Within GW (G0W0@PBE), Li2ZrN2 in P-3m1 is found to have a theoretical bandgap energy of 2.6 eV.

LiAgTa2O6 in R3 was studied in DFT-PBEsol, where its theoretical bandgap energy equals 2.2 eV.

Mg<sub>2</sub>O<sub>3</sub>Zn in P-3m1 (+2% [0001] uniaxial strain, lateral dimensions fixed) was studied in DFT (LDA), where its theoretical bandgap energy equals 2.7 eV.

NbSe<sub>3</sub>TeW in P3m1 was studied in r2SCAN+rVV10, where its theoretical bandgap energy equals 0.0 eV.

Within DFT-PBEsol, nickel monosilicide in Pmmn ((100) in-plane biaxial strain of +2.4%) is found to have a theoretical bandgap energy of 0.0 eV. Experimentally, unstrained NiSi (Pnma) has a band gap of 0 eV (a metal, no gap).

Within DFT-HSE06, Cs<sub>2</sub>MnTe<sub>2</sub> in Ibam (-1.5% strain applied along the [010] axis) is found to have a theoretical bandgap energy of 2.7 eV.

rutile-type zirconium oxide in P4<sub>2</sub>/mnm ((001) in-plane biaxial strain of -1%) was studied in HSE06@PBE, where its theoretical bandgap energy equals 5.6 eV. Measurements on unstrained ZrO2 (phase not stated) find a band gap of 5.8 eV (indirect).

Within PBE0, wurtzite indium(III) antimonide in P6<sub>3</sub>mc (remark: doubtful: differences from other cells or methods may come from unequal k-meshes, smearings or other settings) is found to have a theoretical bandgap energy of 1.4 eV. In the lab, InSb (sphalerite, F-43m) shows a band gap of 0.17 eV (300 K, direct).